Computed values

Formula & Space group & Case & lab value & Functional & Remark & Highest Γ-point phonon frequency [1/cm] \\
\hline
Sr3SSe2 & Immm & - & - & DFT-PBEsol & without LO-TO splitting & 202 \\
SbNO & Cc & - & - & DFT-r2SCAN & without LO-TO splitting & 886 \\
Sr3Se2Te & P-3m1 & - & - & DFT-PBEsol & without LO-TO splitting & 175 \\
AlGa2Y2N5 & R3m & - & - & PET-MAD-S 1.6 (machine-learned potential) & without LO-TO splitting & 769 \\
GaInS2 & R3m & uniaxial ε_[0001] = +1%, ε_⊥ = 0 & - & PET-OMat-S+D3(BJ) (machine-learned potential) & without LO-TO splitting & 330 \\
B1 indium nitride & - & -2.4% (110) biaxial strain, out-of-plane dimension fixed & InN (F-43m): highest zone-centre phonon 457 cm⁻¹ (film, Raman scattering) & optB88-vdW & without LO-TO splitting & 320 \\
Ga2Rh3Sr & P6/mmm & - & - & PET-OMat-S (machine-learned potential) & without LO-TO splitting & 263 \\
Ba2CrSbSO5 & I4mm & - & - & SevenNet-0 (machine-learned potential) & without LO-TO splitting & 618 \\